DFT results

According to PBEsol, Si_P in Al₂NP (R3m) (sublattice concentration 1/7) has a unit-cell parameter a of 3.398 Å, a c lattice constant of 17.80 Å, an average of the 4 shortest interatomic distances from the doping site of 2.343 Å and a ΔV/V (per-atom volumes) of -0.931 %. At the PBEsol level, PtNi3Al4 (R3) shows a unit-cell parameter a of 6.584 Å and a c lattice constant of 8.104 Å. According to rev-vdW-DF2, Mo₂W₂Se₃Te₅ (P3m1) has a unit-cell parameter a of 3.444 Å and a c lattice constant of 27.46 Å. At the PBE level, palladium platinum silicide (Pd₄Pt₂Si₃) (Amm2) shows a unit-cell parameter a of 3.621 Å, a b of 11.25 Å, a c lattice constant of 6.455 Å, a ρ_calc of 11.36 g/cc, a mean distance to the closest neighbouring atom of 2.463 Å and a mean bond length at the Pd site for 4-fold coordination of 2.601 Å. At the PBE level, Se_Cl (next to 4 Bi, 4 Cl, 4 F and 1 Na) in BiNaF₂Cl₂ (P4mm) (sublattice concentration 1/8) shows a unit-cell parameter a of 4.016 Å, a c lattice constant of 6.913 Å, an average of the 13 shortest interatomic distances from the doping site of 3.152 Å and a ΔV/V (per-atom volumes) of 1.365 %. At the PBE level, Ge substituting for Ga (site 5 of 5) in Ga5Al3As8 (P3m1) (1 in 15) shows a unit-cell parameter a of 4.076 Å, a c lattice constant of 26.67 Å, an average of the 4 shortest interatomic distances from the doping site of 2.530 Å and a ΔV/V (per-atom volumes) of 0.708 %. According to PBE+D3(BJ), Mo₄S₄SeTe₃ (P3m1) has a unit-cell parameter a of 3.292 Å and a c lattice constant of 25.53 Å. According to PBEsol, ordered InP₀.₅As₀.₅ (P-4m2) has a unit-cell parameter a of 4.234 Å and a c lattice constant of 5.973 Å. According to PBEsol, Hf₃C₂N (C2/m) has a unit-cell parameter a of 14.07 Å, a b of 3.232 Å, a c lattice constant of 6.469 Å, a ρ_calc of 13.30 g/cc, a mean distance to the closest neighbouring atom of 2.274 Å and a β (conventional cell) of 103.3 °. At the PBEsol level, ordered AlP₀.₂As₀.₈ (R3m) shows a unit-cell parameter a of 3.987 Å, a c lattice constant of 48.83 Å, a ρ_calc of 3.450 g/cc, a mean distance to the closest neighbouring atom of 2.430 Å and a minimum interatomic distance of 2.373 Å. According to r2SCAN, intermetallic Cu₃Al (Pmmn) has a unit-cell parameter a of 4.193 Å, a b of 5.109 Å, a c lattice constant of 4.502 Å, a ρ_calc of 7.495 g/cc, a mean distance to the closest neighbouring atom of 2.549 Å and a minimum interatomic distance of 2.544 Å. According to PBEsol, LaPdCu4 (R3m) has a unit-cell parameter a of 4.966 Å and a c lattice constant of 13.11 Å. According to r2SCAN, F_O (site 4 of 8) in ordered Mg₀.₇₅Zn₀.₂₅O (Cm) (6.25% F doping) has a unit-cell parameter a of 10.41 Å, a b of 3.513 Å, a c lattice constant of 10.42 Å, an average of the 5 shortest interatomic distances from the doping site of 2.192 Å and a ΔV/V (per-atom volumes) of 2.120 %. At the PBEsol level, α-cristobalite SiO2 (P41212) shows a unit-cell parameter a of 5.027 Å, a c lattice constant of 7.006 Å, a ρ_calc of 2.254 g/cc, a mean distance to the closest neighbouring atom of 1.620 Å and a minimum interatomic distance of 1.620 Å. Measurements on SiO2 (P41212) find a = 4.97, c = 6.94 Å (low-cristobalite) and a density of 2.3 g/cm³ (low cristobalite, 296 K). At the PBE level, Si_Al in AlB₂P₃ (Cmc2₁) (sublattice concentration 1/12) shows a unit-cell parameter a of 10.34 Å, a b of 5.946 Å, a c lattice constant of 5.591 Å, an average of the 4 shortest interatomic distances from the doping site of 2.312 Å and a ΔV/V (per-atom volumes) of -0.399 %. According to PBE+D3(BJ), Ta_Mo (site 1 of 4) in Mo₄S₄Se₃Te (P3m1) (sublattice concentration 1/12) has a unit-cell parameter a of 3.251 Å, a c lattice constant of 24.95 Å, an average of the 6 shortest interatomic distances from the doping site of 2.588 Å and a ΔV/V (per-atom volumes) of 0.483 %. At the PBE level, N substituting for O (next to 3 Cd and 1 Sn) in inverse spinel Cd2SnO4 (Imma) (1 in 16) shows a unit-cell parameter a of 6.500 Å, a b of 6.549 Å, a c lattice constant of 9.591 Å, an average of the 4 shortest interatomic distances from the doping site of 2.194 Å and a ΔV/V (per-atom volumes) of 0.254 %. At the PBEsol level, La_K (19-fold site) in Ag₈K₂Te₃Se₃ (Pmm2) (sublattice concentration 1/4) shows a unit-cell parameter a of 4.193 Å, a b of 10.70 Å, a c lattice constant of 8.496 Å, an average of the 19 shortest interatomic distances from the doping site of 3.825 Å and a ΔV/V (per-atom volumes) of -2.601 %. According to PBEsol, LaCu2 (P6/mmm) has a unit-cell parameter a of 4.267 Å and a c lattice constant of 3.744 Å. Experimentally, LaCu2 (P6/mmm) has a = 4.346, c = 3.82 Å (300 K, powder X-ray diffraction). At the PBE level, Ag_Mg in potassium magnesium arsenide (KMgAs) (Pmmn) (1 in every 8, with -3% equibiaxial strain parallel to (100) in the ordered crystal's frame) shows a unit-cell parameter a of 4.440 Å, a b of 4.600 Å, a c lattice constant of 7.632 Å, an average of the 4 shortest interatomic distances from the doping site of 2.782 Å and a ΔV/V (per-atom volumes) of -0.561 %. According to PBEsol, Al_Zn in ordered Mg₀.₅Zn₀.₅O (Amm2) (12.5% Al-doped, under -0.5% (10-10) epitaxial strain) has a unit-cell parameter a of 4.260 Å, a b of 3.458 Å, a c lattice constant of 6.059 Å, an average of the 5 shortest interatomic distances from the doping site of 1.888 Å and a ΔV/V (per-atom volumes) of 0.051 %. At the PBEsol level, Si_Ga in GaBP₂ (P3m1) (sublattice concentration 1/9) shows a unit-cell parameter a of 3.483 Å, a c lattice constant of 5.882 Å, an average of the 4 shortest interatomic distances from the doping site of 2.217 Å and a ΔV/V (per-atom volumes) of -0.777 %. According to PBEsol, intermetallic CoNi₆ (C2/m) has a unit-cell parameter a of 10.69 Å, a b of 2.444 Å, a c lattice constant of 5.998 Å, a ρ_calc of 9.406 g/cc, a mean distance to the closest neighbouring atom of 2.439 Å and a β (conventional cell) of 112.1 °. According to PBEsol, P substituting for C in CSi7 (Amm2) (1 in 4) has a unit-cell parameter a of 3.711 Å, a b of 7.402 Å, a c lattice constant of 10.40 Å, an average of the 4 shortest interatomic distances from the doping site of 2.404 Å and a ΔV/V (per-atom volumes) of 3.192 %. According to PBEsol, copper scandium aluminum oxide (Cu₂ScAlO₄) (P2/m) has a unit-cell parameter a of 5.287 Å, a b of 3.027 Å and a c lattice constant of 5.903 Å. At the r²SCAN+rVV10 level, ScGeBi3Te7 (P3m1) shows a unit-cell parameter a of 4.304 Å and a c lattice constant of 24.39 Å. At the PBEsol level, lithium scandium telluride (LiScTe₄) (P2₁/c) shows a unit-cell parameter a of 6.917 Å, a b of 6.965 Å and a c lattice constant of 6.955 Å. According to r2SCAN, ordered Ga₀.₅Al₀.₅P (R3m) has a unit-cell parameter a of 3.862 Å and a c lattice constant of 37.81 Å. At the PBE level, Li_Mn in intermetallic Mn₂Co₄TlGa (R-3m) (sublattice concentration 1/8) shows a unit-cell parameter a of 4.144 Å, a c lattice constant of 20.65 Å, an average of the 14 shortest interatomic distances from the doping site of 2.734 Å and a ΔV/V (per-atom volumes) of 0.014 %. At the PBEsol level, ordered Ge₀.₂₅Si₀.₇₅O₂ (C2) shows a unit-cell parameter a of 7.115 Å, a b of 7.110 Å and a c lattice constant of 7.011 Å. At the PBEsol level, In substituting for Cd in Mg2SnCdSe4 (P4/mmm) (1 in 4) shows a unit-cell parameter a of 4.009 Å, a c lattice constant of 11.30 Å, an average of the 6 shortest interatomic distances from the doping site of 2.830 Å and a ΔV/V (per-atom volumes) of 0.541 %. According to r²SCAN+D3(BJ), P_S (next to 3 Hf) in tungsten hafnium sulfide (WHfS₄) (P-6m2) (25% P doping) has a unit-cell parameter a of 3.245 Å, a c lattice constant of 12.80 Å, an average of the 3 shortest interatomic distances from the doping site of 2.705 Å and a ΔV/V (per-atom volumes) of -1.837 %.